trigonal In4Al2AsP5 (space group No. 156) by DFT-HSE06 → volume 24.3 Å3/atom
rhombohedral Ga2AlB2Sb5 (space group No. 160) by vdW-DF-cx → volume 24.9 Å3/atom
Pb2ScNbO6 (space group P4/mmm) by mBEEF → volume 13.6 Å3/atom
tetragonal K3Cd2Cl7 (space group No. 139) by r2SCAN+rVV10 → volume 28.3 Å3/atom
trigonal Hg2ZnSe3 (space group No. 156), at 8 GPa by Stillinger-Weber (force field) → volume 23.3 Å3/atom
beta-LiAl (space group No. 227), +1.5% biaxial strain in the (110) plane by PET-MAD-S 1.6 (machine-learned potential) → volume 16.3 Å3/atom
CsCl-type CsI (space group Pm-3m) by SCAN → volume 48.7 Å3/atom [experiment: volume 47.62 Å³/atom (diffraction)]
LiInS2 (space group P3m1) by AM05 → volume 20.9 Å3/atom [experiment: LiInS2 (Pna21): volume 22.43 Å³/atom (diffraction)]
orthorhombic LaNi2PO (space group No. 63) by DFT-PBEsol → volume 13.4 Å3/atom
rhombohedral ordered Mg0.4Zn0.6S0.6Te0.4 (space group No. 160) by DFT-r2SCAN → volume 24.4 Å3/atom
CaSiTeO6 (space group P-6c2) by r2SCAN+D3(BJ)-ATM → volume 11.8 Å3/atom
ScTiN (space group P-6m2) by PET-OMAD-S (machine-learned potential) → volume 13.6 Å3/atom